GGA-PBEsol gives Ag2CoSn (#225) a formation energy of 0.34 eV atom⁻¹. Experimentally, SrTiO3 (Pm-3m) has a volume of 11.85 Å³/atom (diffraction). GGA-PBEsol gives strontium titanium trioxide (#99) a V/N of 11.9 Å^3/atom. PBE+U gives HgV2P4O14 (#2) a net magnetic moment μ of 0.19 Bohr magnetons per atom. optB88-vdW predicts that WMoS4 (#187) (biaxially strained by +1.5% in the (0001) plane) has a mh* (harmonic average over directions) of 0.621 m0. LDA gives In4P2AsSb (P-42m) a VRH shear modulus G of 27.52 GPa, a modulus of elasticity (Hill average) of 71.63 GPa, a stiffness matrix element C11 of 84.60 GPa, a stiffness matrix element C12 of 47.87 GPa, a stiffness matrix element C13 of 47.62 GPa and a stiffness matrix element C33 of 85.33 GPa. HSE06 gives a 2D form of Bi2GaSbTe6 a calculated electronic band gap of 0.78 eV. GGA-PBE predicts that Au6CTe (#187) has a crystal density of 13.68 g/cm^3, a cell parameter a of 4.705 Å, a c-axis lattice parameter of 8.366 Å and an average first-shell bond length around the Au site of 2.868 Å. PBE+D3(BJ) gives Nb2W2SSe7 (#156) (at p = 8 GPa) a cell parameter a of 3.245 Å, a c-axis lattice parameter of 23.82 Å, a crystal density of 8.700 g/cm^3, a nearest-neighbor distance averaged over all atoms of 2.512 Å, a d_min(Se–first shell) of 2.512 Å and a longest Se–X distance (X = first-shell neighbor) of 2.546 Å.